DFT results

β-beryllium oxide by B3PW91 => theoretical widest gap in the density of states around EF 9.507 eV, theoretical energy separation between the highest filled and lowest empty states 9.507 eV [experiment: BeO (wurtzite, P63mc): band gap = 10.59 eV]
PtPdAgGa [P4mm], Pb at the Ga position, 1 out of 8 by PBEsol => substitution energy E_sub 2.5 eV
Cu2ZnSiSe2Te2 [C2], In at the Zn position, dopant: In, 16.7% by r²SCAN => lattice parameter a 12.76 angstrom, b 5.821 angstrom, c 5.796 angstrom, ΔV/V (per-atom volumes) 1.699 %
Mn8GaGe3 [Amm2] by SevenNet-l3i5 (machine-learned potential) (remark: doubtful: it relaxed to a cell whose proportions differ from the given one's by over 8%) => vt (polycrystal) 2.753 km/s, Debye temperature from elastic wave velocities 391.0 K
In5N2P2Sb(100) surface [I-4m2], film thickness 5.9 Å by HSE06 => near-Fermi-level density of states (DOS, window half-width ≈ 0.2 eV) 0.103 states/eV per atom
BaAg4Sb2 [P42/mnm] by r²SCAN => average volume per atom 24 Å³ per atom
Ag2Zn2Sn [P4/mbm], Au at the Zn position, 1 out of 12 by r2SCAN+D3(BJ)-ATM+SOC (remark: doubtful: it includes the strain energy of another functional's geometry) => substitution energy E_sub -0.6 eV
Y2CoNiB2N2 [P-4m2], neutral Co antisite on the Ni site, 32-atom cell, μi = μi(pure element) by HSE06 (remark: doubtful: it includes the strain energy of another functional's geometry) => formation energy E_f 0.3 eV
HfZrZn2 [P4/mmm], neutral Zn antisite on the Hf site, 32-atom cell, μi = μi(pure element) by HSE06 (remark: doubtful: it includes the strain energy of another functional's geometry) => formation energy E_f 0.6 eV
Sc2Ge2O7 [Fd-3m] by LAK (remark: doubtful: it includes the strain energy of another functional's geometry) => formation energy from the elements -2.9 eV/atom
Hf2Ta2SSe7 [P3m1] by MS0 => near-Fermi-level density of states (DOS, window half-width ≈ 0.4 eV) 0.342 states/eV per atom
CaZn3Ge2(100) surface [C2/m], film thickness 21.5 Å by r²SCAN => mean distance to the closest neighbouring atom 2.616 angstrom, separation of the film's two opposite outermost atomic planes 20.60 angstrom, shortest interatomic contact 2.478 angstrom
Cs6Ag3AuI2 [C2] by WC (remark: doubtful) => effective mass of electrons 0.70 m_e
β-iron disilicide by M08-SO => theoretical widest gap in the density of states around EF 3.752 eV, theoretical energy separation between the highest filled and lowest empty states 3.752 eV [experiment: band gap = 0.81 eV (beta (orthorhombic), single crystal, 4 K, optical transmission)]
Ni5In3Sn2 [Cmcm] by HISS => near-Fermi-level density of states (DOS, window half-width ≈ 0.4 eV) 0.270 states/eV per atom
PdCu4(010) surface [C2/m], film thickness 3.7 Å by HSE06 (remark: doubtful: the k-mesh, or the interpolation on it, may be too coarse) => work function Φ 4.7 eV
beta-silicon nitride [P63/m], Li at the Si position, 1 out of 18 by PBEsol (remark: doubtful: the moment doesn't fit the electron count, so bands are partly filled on this k-mesh) => total magnetic moment per cell 1.672 Bohr magnetons, largest local magnetic moment (spin contribution) 0.432 Bohr magnetons
Ru2PtNiSi4 [Amm2] by PET-OMat-S (machine-learned potential) => average volume per atom 13 Å³ per atom
CaInGe [P63/mmc], Ta at the Ca position (next to 6 Ge), dopant: Ta, 25% by HISS (remark: doubtful: it relaxed to a cell whose proportions differ from the given one's by over 8%) => near-Fermi-level density of states (DOS, window half-width ≈ 0.4 eV) 0.365 states/eV per atom
Ti2TaMoCo8 [Pmm2], V substituting for Ti (next to 12 Co, 2 Ta and 2 Ti), 1 in 4 by PBEsol => substitution energy E_sub 0.9 eV
LaH2I [P-3m1], sheet, 1 ML by r2SCAN+D3(BJ)+SOC => ionization potential (IP) 6.3 eV
Ti2Cu3Al3 [Pmmm], neutral Cu antisite on the Ti site, calculated in a cell of 32 atoms by HSEsol => near-Fermi-level density of states (DOS, window half-width ≈ 0.4 eV) 0.479 states/eV per atom
Au3Cu2Ge(110) surface [P4/mmm], film thickness 8.8 Å by HSE06 (remark: doubtful) => near-Fermi-level density of states (DOS, window half-width ≈ 0.2 eV) 0.239 states/eV per atom
Cu2Cr3TaS8 [P2/m] by r²SCAN (remark: not the ground state) => lattice parameter a 5.792 angstrom, b 6.918 angstrom, c 5.962 angstrom
LaCN2F [Cmcm], Ti at the La position, 1 out of 6 by LDA => total magnetic moment per cell 0.999 Bohr magnetons, largest local magnetic moment (spin contribution) 0.908 Bohr magnetons
TiTaB3(001) surface [Cmcm], film thickness 6.1 Å by HSE06 => near-Fermi-level density of states (DOS, window half-width ≈ 0.2 eV) 0.300 states/eV per atom
V2Fe3Si(10-10) surface [P63/mmc], film thickness 8.0 Å by PBEsol (remark: doubtful) => near-Fermi-level density of states (DOS, window half-width ≈ 0.2 eV) 1.247 states/eV per atom, spin polarisation near the Fermi level -9.19 %, largest local magnetic moment (spin contribution) 2.561 Bohr magnetons
La2Zn4Ga3Sn [C222], Sr at the La position, 1 out of 6 by r²SCAN => near-Fermi-level density of states (DOS, window half-width ≈ 0.4 eV) 0.281 states/eV per atom
Mg5Rh6Cu(001) surface [Immm], film thickness 19.4 Å by PBEsol => near-Fermi-level density of states (DOS, window half-width ≈ 0.2 eV) 1.003 states/eV per atom
Ag2In [Pnma], (010) surface, 8.4 Å film by r²SCAN => work function Φ 4.2 eV
MnCuSn2S6 [Pm] by rMS-RPBEl => magnetization M 0.4 Bohr magnetons per atom
W5Mo [C2/m] by r²SCAN => average volume per atom 16 Å³ per atom